Calculated properties

## FeSnF₆ (R-3)
r2SCAN results
volume: 13.7 Å³/atom
lab value: volume 14.09 Å³/atom (diffraction)

## Ti4AuAg (P4/mmm)
EAM (force field) results
remark: doubtful: it relaxed to a cell whose proportions differ from the given one's by over 8%
volume: 18.0 Å³/atom

## PtInSi (F-43m)
PET-MAD-S 1.6 (machine-learned potential) results
volume: 19.1 Å³/atom

## RhCo₃Pt₂ (P2/m)
PET-OMat-S (machine-learned potential) results
volume: 13.2 Å³/atom

## Br₃F (Cmc2₁)
rVV10 results
volume: 27.2 Å³/atom

## FeAs₂O (Pmc2₁), -2.4% [100] uniaxial strain
rVV10 results
volume: 19.3 Å³/atom

## Li₂ZnCdIn₂Se₆ (P1)
HSE06 results
volume: 26.2 Å³/atom

## MgYAlSi₂ (P3m1)
PBEsol results
volume: 20.8 Å³/atom

## CuSn₄ (Ccce)
PET-MAD-S 1.6 (machine-learned potential) results
remark: doubtful
volume: 24.9 Å³/atom

## Y₃Sc₂GaN₆ (P4/mmm)
r2SCAN+SOC results
volume: 12.9 Å³/atom

## Zn₄STe₃ (Amm2)
r2SCAN results
volume: 26.2 Å³/atom

## Hf₂SiO (P6₃/mmc)
r2SCAN results
volume: 14.5 Å³/atom